DFT results

Task: estimate the PET-OMat-S (machine-learned potential) result for the (1 1 0) TiNbGe4 surface [F222] (4.3-Å-thick slab).
Answer: surface energy σ 1.27 J m-2

Task: estimate the DFT (r2SCAN) result for a neutral Ir-on-Ge antisite in Ir4SiGe3 [R3] (32-atom cell, from the pure elements).
Answer: formation enthalpy 1.24 eV

Q: What does DFT (PBEsol) give for a neutral Ti antisite on the P site (site 1 of 2) in Ti2P [P-62m] (supercell size: 27 atoms, chemical potential limit: P-rich) (remark: doubtful: it includes the strain energy of another functional's geometry)?
A: The formation enthalpy is 6.07 eV.

Task: estimate the PET-OMat-S (machine-learned potential) result for the (111) surface of L12 Ni3Fe [Pm-3m] (10.2 Å film).
Answer: surface energy σ 2.09 J m-2

Task: estimate the DFT (PBEsol) result for the (100) surface of KGaF4 [I-4m2] (3.7 Å film).
Answer: ionization potential (IP) 7.88 eV

Task: estimate the DFT (r2SCAN) result for CaCu5-type YCo5 (remark: doubtful: it includes the strain energy of another functional's geometry).
Answer: heat of formation -0.09 eV/atom

Q: What does vdW-DF2 give for a neutral Pt vacancy (next to 3 Se and 3 Te) in Pt3Se4Te2 [P-3m1] (36-atom simulation cell, with respect to the elemental phases) (remark: doubtful: it includes the strain energy of another functional's geometry)?
A: The formation enthalpy is 0.38 eV.

Q: What does DFT (PBEsol) give for a neutral B vacancy (site 2 of 6) in B2NP [Cm] (24 atoms/cell)?
A: The maximum atomic displacement in the host lattice is 0.210 Å.

Task: estimate the DFT (PBEsol) result for the (0001) Pt2Ga3 surface [P-3m1] (5.2-Å-thick slab) (remark: doubtful).
Answer: electronic density of states near the Fermi level (within about 0.2 eV) 0.299 states/eV per atom

Task: estimate the HSE06@PBE result for the (110) surface of ZnTe [F-43m] (13.1 Å film).
Answer: ionization potential (IP) 5.68 eV
Experiment gives the (110) surface of ZnTe (F-43m) an ionisation energy of 5.75 eV ((110) face).

Task: estimate the DFT (PBE) result for the (0 0 1) rock-salt GaN surface [Fm-3m] (12.7-Å-thick slab).
Answer: EA 4.41 eV
When GaN (P63mc) is measured, the electron affinity is 4.1 eV.

Task: estimate the PBE+D3(BJ) result for PbMnCl2I2 [P2/m].
Answer: a 6.404 Å, length of lattice vector b 4.027 Å, lattice constant c 7.331 Å, mass density 5.154 g/cm3, average distance from each atom to its closest neighbor 2.744 Å and interaxial angle β in the conventional cell 91.16 degrees

Task: estimate the DFT-LDA result for a Ge-on-Si substitution in stishovite (SiO2) (substituted fraction x = 1/8) (remark: doubtful).
Answer: substitution energy E_sub 3.46 eV

Task: estimate the DFT (PBE) result for a (001) film of NiCu (about 8 Å thick ({311} on the underlying cubic axes)).
Answer: calculated bandgap energy 0.00 eV

Task: estimate the PET-OMat-S (machine-learned potential) result for ordered Sn0.5Ge0.5 [Fmmm].
Answer: heat of formation 0.13 eV/atom

Task: estimate the HSE06@PBE result for the (1 1 0) SnS2 surface [I-42d] (8.1-Å-thick slab).
Answer: ionization potential (IP) 7.27 eV
In the lab, SnS2 (P-3m1) shows an ionisation energy of 6.44 eV (single crystal, 300 K, slight surface contamination, possible band bending, XPS).

Q: What does DFT (PBE) give for the (1 0 0) ordered Ba1.5Sr0.5Bi surface [Immm] (8.0-Å-thick slab)?
A: The work function φ is 2.58 eV.

Q: What does hybrid DFT (HSE06) give for the (0 1 0) TiO2 surface [Pnma] (9.4-Å-thick slab)?
A: The EA is 3.98 eV.
Experiment gives TiO2 (rutile, P42/mnm) an electron affinity of 3.9 eV (approximate).

Q: What does DFT (PBEsol) give for C40 TaSi2?
A: The a is 4.765 Å, the lattice constant c is 6.555 Å, the mass density is 9.165 g/cm3, the average distance from each atom to its closest neighbor is 2.566 Å and the shortest nearest-neighbor distance is 2.550 Å.
As measured, it has a = 4.773, c = 6.552 Å (CrSi2 type) and a density of 9140 kg/m³ (C40).

Q: What does WC give for PdSb2 [Pa-3]?
A: The calculated bandgap energy is 0.00 eV.
As measured, PdSb2 (Pa-3) has a band gap of 0 eV (a metal, no gap).

Q: What does DFT (PBEsol) give for the (1 1 0) B2 PdIn surface (13.8-Å-thick slab)?
A: The average distance from each atom to its closest neighbor is 2.762 Å, the distance between the top and bottom atomic planes of the slab is 11.75 Å and the shortest nearest-neighbor distance is 2.700 Å.

Q: What does PW91 give for hexagonal LaCl3?
A: The calculated bandgap energy is 3.91 eV.
As measured, it has a band gap of 7.0 eV.

Q: What does HSE06@PBE give for the (110) surface of zinc-blende GaP [F-43m] (11.7 Å film)?
A: The calculated bandgap energy is 1.86 eV.
When bulk GaP (zinc-blende, F-43m) is measured, the band gap is 2.3 eV (indirect).

Task: estimate the revPBE+D3 result for a neutral Cu vacancy in CaCuF4 [I4/mcm] (24-atom cell) (remark: doubtful: the moment doesn't fit the electron count, so bands are partly filled on this k-mesh).
Answer: total spin magnetic moment of the cell 2.133 μ_B and maximum site-projected spin moment 0.907 μ_B

Q: What does HSE06@PBE give for a neutral Cl vacancy in vacancy-ordered double perovskite Cs2SnCl6 [Fm-3m] (36-atom cell) (remark: doubtful)?
A: The total spin magnetic moment of the cell is 1 μ_B.

Task: estimate the DFT (PBE) result for TiMo [Cmmm].
Answer: electronic density of states near the Fermi level (within about 0.2 eV) 1.211 states/eV per atom and Fermi velocity averaged over the Fermi surface 4.412 10⁵ m/s

Task: estimate the rev-vdW-DF2 result for a 2D sheet of PbBr2 [Pnma] (2-layer).
Answer: electron effective mass m* 0.32 m_0

Q: What does MACE-MPA-0 (machine-learned potential) give for TaNb2Al9 [Immm]?
A: The bulk modulus B is 161 GPa.

Q: What does HSE06@PBE give for a sheet of InGaSe2 [Cm] (2 layers) (remark: doubtful)?
A: The ionization potential (IP) is 5.47 eV.

Q: What does SevenNet-l3i5 (machine-learned potential) give for VCoSi [F-43m]?
A: The Hill shear modulus is 41.05 GPa, the Hill Young's modulus EH is 116.0 GPa, the C11 is 270.5 GPa, the C12 is 197.6 GPa and the C44 is 44.42 GPa.

Q: What does DFT (PBEsol) give for Si2GeO6 [C2]?
A: The volume is 13.1 Å³/atom.

Q: What does rev-vdW-DF2 give for Y3TlZnAsP3 [R3m] (remark: doubtful: it includes the strain energy of another functional's geometry)?
A: The mixing enthalpy with respect to P-43m Y3TlZnP4 and P-43m Y3TlZnAs4 is -1.460 meV atom⁻¹.